C6H13CdNO9 (P21): theory against experiment

Volume: calculated: r2SCAN+rVV10 8.67 Å³/atom | experiment: 9.04 Å³/atom (298 K, diffraction)